Computed values

When NiSn in Pnma is calculated with PBEsol, the atomic volume is 16.2 Å3/atom. When NiSn (P63/mmc) is measured, the volume is 18.18 Å³/atom (diffraction).
When tetragonal perovskite barium titanium oxide is calculated with GLLB-SC (remark: doubtful), the hole effective mass (harmonic mean over directions) is 1.574 m0.
When CdMgSSe in Pmm2 (-2% isotropic strain within the (001) plane) is calculated with HSE06, the calculated bandgap energy is 2.68 eV.
We ran PBE on ordered AlAs0.5Sb0.5 in R3m (+1.6% isotropic strain within the (10-10) plane) and found that its elastic strain energy is 4.928 meV atom⁻¹ and its average in-plane stress (σxx + σyy)/2 (tensile > 0) is 1.812 GPa.
When Zr3SiO8 in Cmmm is calculated with PBEsol (remark: without LO-TO splitting), the top zone-centre optical mode is 803 cm^-1.
We ran PBEsol on Mo6Co7 in R-3m and found that its net magnetization is 0.13 μB/atom.
We ran SCAN on WBaF6 in Fm-3m and found that its atomic volume is 23.4 Å3/atom.
When Al4GeO8 in C2/m is calculated with PBE (remark: doubtful: it includes the strain energy of another functional's geometry), the E_f is -2.64 eV atom⁻¹.